1. lithium lead gallium fluoride LiPbGaF6 (space group P-31c, no. 163): DFT-r2SCAN density 5.43 g/cm³, energy above competing phases -1 meV/atom, cohesive energy 4.27 eV/atom
2. Mg2TlGa (space group Fm-3m): linear response in PBEsol electron-phonon coupling λ 0.76
3. stannous sulfide (SnS) (space group P213, no. 198): DFT-r2SCAN volume 28 Å³/atom; vs experiment: SnS (Pnma): volume 24.19 Å³/atom (diffraction)
4. Sc3Cd3CN (space group P3m1): DFT-PBEsol net magnetic moment 0.0 μB/atom
5. yttrium gallium oxide YGaO (space group Cmcm, no. 63): r2SCAN+rVV10 density 5.36 g/cm³, energy above competing phases 139 meV/atom, cohesive energy 5.72 eV/atom, states at Fermi level 0.18 per eV per atom
6. Zr2SiAsPo2 (space group P-4m2): r2SCAN+rVV10 formation energy -0.8 eV/atom
7. BaGaSn (space group P3m1): r2SCAN+rVV10, from the optical spectrum plasma energy of the free electrons 3.29 eV
8. intermetallic Li4IrPt3 (space group P-6m2, no. 187): phonons alone in PBEsol, at 300 K mean free path of electrons at 300 K 17.4 nm
9. intermetallic SrPt2Al2 (space group P4/nmm, no. 129): DFT-r2SCAN formation energy -1.1 eV/atom
10. LaMgRhIn4 (space group P4/mmm): DFT-PBE density 7.01 g/cm³, energy above competing phases 41 meV/atom, cohesive energy 3.39 eV/atom, states at Fermi level 0.40 per eV per atom
11. hafnium zirconium nitride HfZrN (space group P3m1, no. 156): DFT-PBEsol volume 16 Å³/atom
12. CrAsS (space group Pmn21, no. 31): r2SCANh band gap by r2SCANh 0.84 eV, excess of the least direct gap over the band gap by r2SCANh 0.32 eV
13. sodium strontium bromide NaSrBr3 (space group P63mc, no. 186): DFT-PBEsol density 3.36 g/cm³
14. intermetallic Ni2TiIn (space group Fm-3m, no. 225): DFT-r2SCAN net magnetic moment 0.0 μB/atom
15. ZnBr2O4 (space group I-42d, no. 122): DFT-HSE06 calculated band gap 3.4 eV
16. Ti2Sb (space group I4/mmm): DFT-r2SCAN spin polarisation of the current, negative for the minority spin 0.0 %, lowest plasma frequency of any direction 2.07 eV, highest plasma frequency of any direction 2.07 eV, resistivity times mean free path 27.0 10⁻¹⁶ Ω m², resistivity times mean free path, along the best axis 26.1 10⁻¹⁶ Ω m², resistivity times mean free path, along the worst axis 27.4 10⁻¹⁶ Ω m²
17. Ba2OI2 (space group P42/m, no. 84): DFT-r2SCAN volume 37 Å³/atom
18. ordered Sr1.5Ca1.5PCl3 (space group I213, no. 199): DFT-HSE06 calculated least direct gap 2.64 eV
19. LaPaO4 (space group R-3m): r2SCAN+rVV10 volume 14 Å³/atom
20. KLiPdAs2 (space group Cmcm): r2SCAN+rVV10 (remark: without LO-TO splitting) highest zone-center phonon frequency 304 cm-1
21. DyAuIn (space group P-62m): PBEsol, harmonic top of the phonon spectrum by PBEsol 173 cm⁻¹, most imaginary phonon (negative, or 0 if there is none) by PBEsol 0 cm⁻¹, lowest optical phonon at Γ (negative if imaginary) by PBEsol 70 cm⁻¹, mean frequency of Au's vibrations by PBEsol 85 cm⁻¹, root-mean-square displacement of Au along one axis at 298 K by PBEsol 0.094 Å, root-mean-square displacement of Au along one axis at 0 K by PBEsol 0.0346 Å
22. Y2SBr2 (space group R-3m, no. 166): r2SCAN+rVV10, from the Fermi surface mean plasma frequency 2.54 eV
23. ThGeH (space group P-6m2, no. 187): DFT-PBE net magnetic moment 0.0 μB/atom
24. intermetallic ZrTa2Tc2Ru (space group Cmmm, no. 65): DFT-r2SCAN phonon-limited resistivity at 300 K 5 μΩ cm
25. ruthenium rhodium antimonide RuRhSb2 (space group P21, no. 4): r2SCAN+rVV10 density 10.46 g/cm³, energy above competing phases 277 meV/atom, cohesive energy 4.65 eV/atom, states at Fermi level 0.80 per eV per atom
26. C3SeBr (space group C2/c, no. 15): PBE+D3 density 3.59 g/cm³
27. strontium cobalt tantalum oxide Sr2CoTaO6 (space group Fm-3m, no. 225): Boltzmann equation in r2SCAN+U mean lattice thermal conductivity at 300 K by the Boltzmann equation in r2SCAN+U 7.47 W/(m K), lattice thermal conductivity in its worst direction at 300 K by the Boltzmann equation in r2SCAN+U 7.47 W/(m K), ratio of the best direction's lattice thermal conductivity to the worst's at 300 K by the Boltzmann equation in r2SCAN+U 1.00
28. intermetallic LiFeIr2 (space group P4/mmm, no. 123): DFT-r2SCAN net magnetic moment 0.0 μB/atom
29. BiSbS2I2 (space group P21/m, no. 11): r2SCAN+rVV10 volume 31 Å³/atom
30. beta-tin-type InSb (space group I-4m2): r2SCAN+rVV10 share of sunlight that a flat surface absorbs 26 %, plasmonic quality −ε1/ε2 at 1064 nm 0.78, reflectance at 1064 nm 77 %, transmittance of daylight through a film 10 nm thick 12 %, contrast of the reflectance between polarisations at 1064 nm 7 points
31. NH4BF4 (space group P-4, no. 81): r2SCAN+rVV10 density 1.78 g/cm³, energy above competing phases 34 meV/atom, cohesive energy 4.28 eV/atom; vs experiment: NH4BF4 (barberiite, Pnma): density 1.89 g/cm³ (observed)
32. carborundum (SiC) (space group R-3m, no. 166): r2SCAN+rVV10 with independent particles and HSE06's gap, where absorption reaches 1 per μm (remark: by direct transitions alone, 0.33 eV above the indirect gap) photon energy at which absorption reaches 1 per μm 2.11 eV